First-principles data

Calculations on CsNbI6 (space group R-3m) with DFT-PBEsol yield an average electron effective mass of 0.37 m₀. Calculations on Hf3SSe2Te3 (space group P3m1) with rVV10 yield a formation energy from the elements of -1.07 eV/atom. With GW (G0W0@HSE06), we obtain for MgV2O6 (space group C2/m) (remark: doubtful: a label or description may not fit the structure that was computed) a calculated direct band gap of 5.617 eV. Calculations on W2InSi3 (space group P4mm) with DFT-HSE06 yield a calculated bandgap energy of 0.00 eV. Calculations on Ga3NP2 (space group Imm2) with DFT-r2SCAN yield an atomic volume of 16.9 Å3/atom. Calculations on MgCd2ZnO4 (space group Amm2) with DD-PBE0 yield a calculated direct band gap of 2.237 eV. With DFT-r2SCAN, we obtain for Y2CSe (space group R-3m) a unit-cell edge length a of 3.770 Å, a cell parameter along the c axis of 19.70 Å, a crystallographic density D_x of 5.521 g cm⁻³, a mean nearest-neighbor separation of 2.645 Å and a mean nearest-neighbour (NN) distance of selenium for a coordination number of 6 of 2.924 Å. With PET-OMAD-S (machine-learned potential), we obtain for CsInTe2 (space group C2) (remark: without LO-TO splitting) a top zone-centre optical mode of 194 1/cm. Calculations on Na2Be2PAs (space group P-6m2) with DFT-PBEsol yield a bulk modulus B of 50 GPa. Calculations on Ta2NbSi (space group Ama2) (under biaxial strain of -1% in the (010) plane) with DFT-HSE06 yield an atomic volume of 16.4 Å3/atom. Calculations on Ti4ZnSiC2 (space group P-6m2) with mBEEF yield a density of electronic states g(E) within roughly 0.2 eV on either side of the Fermi level of 0.448 states/eV per atom. With DFT-r2SCAN, we obtain for ZnAlPO (space group Pca21) a crystallographic density D_x of 3.727 g cm⁻³, a mean nearest-neighbor separation of 2.000 Å, a unit-cell edge length a of 6.090 Å, a b-axis length of 6.971 Å, a cell parameter along the c axis of 5.849 Å and an average distance from the P site to its 4 nearest neighbors of 2.326 Å. With evGW0@r2SCAN, we obtain for hexagonal La2O3 (space group P-3m1) (+1.2% shear strain between [0001] and [11-20]) a calculated direct band gap of 5.867 eV. As measured, La2O3 (C-form, Ia-3) has an optical gap of 5.6 eV (film, onset of strong absorption, UV absorption edge). Calculations on Ca3PbS4 (space group P4/mmm) (external pressure of 6 GPa) with DFT-PBEsol yield a lowest zone-center optical phonon frequency (negative if imaginary) of 48.90 1/cm. With DFT-r2SCAN, we obtain for Ba2SiSe4 (space group P21/m) a unit-cell edge length a of 6.973 Å, a b-axis length of 7.089 Å, a cell parameter along the c axis of 9.233 Å, a crystallographic density D_x of 4.757 g cm⁻³, a mean nearest-neighbor separation of 2.557 Å and a β (conventional cell) of 108.9 deg. Experimentally, Ba2SiSe4 (P21/m) has a = 9.18, b = 7.03, c = 6.87 Å (on the paper's own axes) and a density of 4.9 g/cm³ (monoclinic, calculated from X-ray cell). With rVV10, we obtain for Y3H3I2ClBr3 (space group Cm) a bulk modulus B of 29 GPa.